{"formula": "Sr2CuTeO6", "sg": "I4/m", "xc": "HSE06", "average volume per atom [Å3/atom]": 13, "experimental value": "volume = 12.49 Å³/atom (diffraction)"}
{"formula": "OsGa3", "sg": "P42/mnm, tetragonal", "xc": "r2SCAN", "average volume per atom [Å3/atom]": 18}
{"formula": "HT-clinoenstatite magnesium metasilicate", "xc": "r2SCAN", "average volume per atom [Å3/atom]": 11, "experimental value": "MgSiO3 (Pbca): volume = 10.39 Å³/atom (diffraction)"}
{"formula": "Y3GaTe2", "sg": "Immm", "xc": "r2SCAN", "average volume per atom [Å3/atom]": 28}
{"formula": "CaTeO4", "sg": "Pbcn", "xc": "r2SCAN", "average volume per atom [Å3/atom]": 14, "experimental value": "CaTeO4 (Pna21): volume = 16.87 Å³/atom (293 K, diffraction)"}
{"formula": "BaZnGe", "sg": "P63/mmc, hexagonal", "xc": "r2SCAN", "average volume per atom [Å3/atom]": 28, "experimental value": "volume = 27.68 Å³/atom (diffraction)"}
{"formula": "K2TeS4", "sg": "P1", "xc": "r²SCAN+rVV10", "average volume per atom [Å3/atom]": 31}
{"formula": "TiRhAs", "sg": "Pnma, orthorhombic", "xc": "r²SCAN+rVV10", "average volume per atom [Å3/atom]": 15, "experimental value": "volume = 14.88 Å³/atom (diffraction)"}
{"formula": "Hf2NbFe8Al", "sg": "R3m", "xc": "r2SCAN", "average volume per atom [Å3/atom]": 14}
{"formula": "antifluorite sodium selenide", "sg": "Fm-3m, cubic", "xc": "r²SCAN+rVV10", "average volume per atom [Å3/atom]": 26, "experimental value": "volume = 26.31 Å³/atom (diffraction)"}
{"formula": "potassium ozonide (KO3)", "sg": "I4/mcm, tetragonal", "xc": "r2SCAN", "average volume per atom [Å3/atom]": 16, "experimental value": "volume = 16.35 Å³/atom (diffraction)"}
{"formula": "Pm4Si3", "sg": "I-43d", "xc": "r2SCAN", "average volume per atom [Å3/atom]": 26}
{"formula": "Zn8Se7S", "sg": "F-43m", "xc": "r²SCAN+rVV10", "average volume per atom [Å3/atom]": 22}
{"formula": "Sr2IrO4", "sg": "I4/mmm", "xc": "r2SCAN", "average volume per atom [Å3/atom]": 14, "experimental value": "Sr2IrO4 (I41/acd): volume = 13.89 Å³/atom (diffraction)"}
{"formula": "CaLaC", "sg": "R3m", "xc": "r2SCAN", "average volume per atom [Å3/atom]": 28}
{"formula": "MgCu2-type BaRh2", "xc": "r2SCAN", "average volume per atom [Å3/atom]": 20}
{"formula": "chalcopyrite silver gallium selenide", "xc": "r²SCAN+rVV10", "average volume per atom [Å3/atom]": 24, "experimental value": "volume = 24.26 Å³/atom (diffraction)"}
{"formula": "Ti4Ta2C5", "sg": "C2/m", "xc": "r2SCAN", "average volume per atom [Å3/atom]": 11}
{"formula": "Y4NiGe8", "sg": "Pmm2, orthorhombic", "xc": "r2SCAN", "average volume per atom [Å3/atom]": 20}
{"formula": "RbTe4", "sg": "P21/c, monoclinic", "xc": "r²SCAN+rVV10", "average volume per atom [Å3/atom]": 39}
{"formula": "Ti3TeS5", "sg": "P3m1", "xc": "r2SCAN", "average volume per atom [Å3/atom]": 21}
{"formula": "La8GaSb5", "sg": "I-4, tetragonal", "xc": "r²SCAN+rVV10", "average volume per atom [Å3/atom]": 32}
{"formula": "Pt2Bi3", "sg": "P63/mmc, hexagonal", "xc": "r2SCAN", "average volume per atom [Å3/atom]": 25}
{"formula": "Hg3Al2Se6", "sg": "R3, rhombohedral", "xc": "r2SCAN", "average volume per atom [Å3/atom]": 28}